Experimentally, LiZnNbO4 (P4322) has a static permittivity of 15.6 (powder, microwave dielectric measurement). LDA gives tetragonal spinel LiZnNbO₄ a static k value of 16.
Experiment gives Sr3Ga3TaSi2O14 (P321) a static permittivity of 11.8 (langasite type, single crystal, along a, 298 K). LDA gives langasite-type Sr₃Ga₃TaSi₂O₁₄ a static k value of 15.
As measured, CsI (Pm-3m) has a static permittivity of 6.59. revPBE gives B2 CsI a static k value of 14.
Measurements on BeAl2O4 (Pnma) find a static permittivity of 8.93 (chrysoberyl). BLYP gives chrysoberyl (BeAl₂O₄) a static k value of 10.
Measurements on ZnGeP2 (I-42d) find a static permittivity of 11.48 (chalcopyrite). LDA gives chalcopyrite ZnGeP₂ [I-42d, #122] a static k value of 14.
Measurements on Ca3ZrSi2O9 (P21/c) find a static permittivity of 10.6 (cuspidine, ceramic, microwave frequency). revPBE predicts that Ca3ZrSi2O9 [P21/c] has a static k value of 14.
revPBE gives cristobalite-type BPO₄ a static k value of 5.
r2SCAN+D3, with HSE06's ε∞ gives scheelite-type LiGdF₄ a static k value of 8.
Measurements on Ca2Mg5Si8O22(OH)2 (C2/m) find a static permittivity of 7.6 (tremolite). RPBE gives Ca₂Mg₅Si₈O₂₂(OH)₂ [C2/m, #12] a static k value of 7.
Experiment gives MnWO4 (P2/c) a static permittivity of 19.3 (298 K, component 11, at 5 to 500 kHz). PBE0 gives hübnerite (MnWO₄) a static k value of 16.
In the lab, ZnSe (F-43m) shows a static permittivity of 9.2 (zincblende). r2SCAN+rVV10 predicts that ZnSe has a static k value of 9.
Experiment gives Li2MoO4 (R-3) a static permittivity of 5.61 (rhombohedral R-3, ceramic, microwave frequency, cold sintered, 95.7% dense). PBE0 predicts that Li2MoO4 [R-3] has a static k value of 5.
In experiments on Bi2ZnB2O7 (Pba2), the static permittivity is 36.8 (orthorhombic, single crystal, 298 K, component eps11, constant stress). r2SCAN gives Bi2ZnB2O7 [Pba2] a static k value of 20.
Measurements on PbO (P4/nmm) find a static permittivity of 25.9 (tetragonal, 298 K). HSEsol gives PbO [P4/nmm, #129] a static k value of 14.
As measured, Sr5Nb4O15 (P-3c1) has a static permittivity of 40 (polycrystal, 93% dense, microwave resonator). r2SCANh predicts that Sr₅Nb₄O₁₅ [P-3c1, #165] has a static k value of 62.
In the lab, Li2GeO3 (Cmc21) shows a static permittivity of 9.5. r2SCAN+D4 predicts that Li₂GeO₃ [Cmc2₁, #36] has a static k value of 6.
Measurements on NiI2 (R-3m) find a static permittivity of 6.2 (along c, infrared reflectivity). PBE predicts that CdCl2-type NiI₂ has a static k value of 9.
As measured, Sb2Se3 (Pnma) has a static permittivity of 110 (at 10 GHz, approximate). PBEsol gives orthorhombic Sb2Se3 [Pnma] a static k value of 80.
revPBE gives CoCr₂O₄ spinel a static k value of 18.
In the lab, Ag2Mo2O7 (P-1) shows a static permittivity of 13.3 (ceramic, microwave frequency, sintered at 460 °C). B3LYP gives Ag2Mo2O7 [P-1] (remark: it relaxed far from the starting structure) a static k value of 13.
In experiments on Sr2TiO4 (I4/mmm), the static permittivity is 42 (polycrystal, microwave dielectric measurement). r2SCAN predicts that Ruddlesden-Popper Sr2TiO4 [I4/mmm] has a static k value of 60.
When Ag2MoO4 (Fd-3m) is measured, the static permittivity is 8.1 (polycrystal, microwave permittivity). r2SCAN+D3 gives β-Ag₂MoO₄ (remark: D3 may have made this false) a static k value of 10.
PBEsol+U gives FeBr₂ [P-3m1, #164] (remark: on the crystal relaxed again in that) a static k value of 7.
As measured, ZnSiP2 (I-42d) has a static permittivity of 11.2. revPBE predicts that chalcopyrite ZnSiP₂ has a static k value of 12.